According to r2SCAN, BaCaHf2O6 (space group P4/mmm) (at 9 GPa) has a calculated lowest direct band-gap energy E_dir of 4.394 eV.

At the GW (G₀W₀@PBE) level, ordered Zr0.5Ti0.5O2 (space group Cmmm, No. 65) shows a calculated lowest direct band-gap energy E_dir of 3.583 eV. In experiments on Zr0.5Ti0.5O2 (alloy, Pbcn), the band gap is 3.65 eV (diffuse reflectance at room temperature).

At the optB88-vdW level, 2H-WSe2 (space group P63/mmc) shows a calculated lowest direct band-gap energy E_dir of 1.435 eV. In experiments on it, the smallest direct gap is 1.69 eV (0 K, reflectance of the A exciton).

At the rev-vdW-DF2 level, strontium hafnate (space group Imma, No. 74) shows a calculated lowest direct band-gap energy E_dir of 4.103 eV. As measured, SrHfO3 (Pnma) has a band gap of 6.1 eV (film, spectroscopic ellipsometry).

According to HSE06@PBE, ordered InTe0.75S0.25 (space group Cmmm, No. 65) (+1.6% biaxial strain parallel to (001)) has a calculated lowest direct band-gap energy E_dir of 0.650 eV.

At the GW (G₀W₀@PBE) level, TiSiO4 (space group Cmmm) shows a calculated lowest direct band-gap energy E_dir of 2.925 eV.

At the HSE06 level, ordered Cd0.5Hg0.5S0.5Se0.5 (space group Pmm2, No. 25) (+3.6% biaxial strain parallel to (001)) shows a calculated lowest direct band-gap energy E_dir of 0.732 eV.

At the HSE06 level, CdAs (space group Pbca) (remark: doubtful: the step to a band edge, which was taken from another method's bands, may not hold here) shows a calculated lowest direct band-gap energy E_dir of 0.726 eV.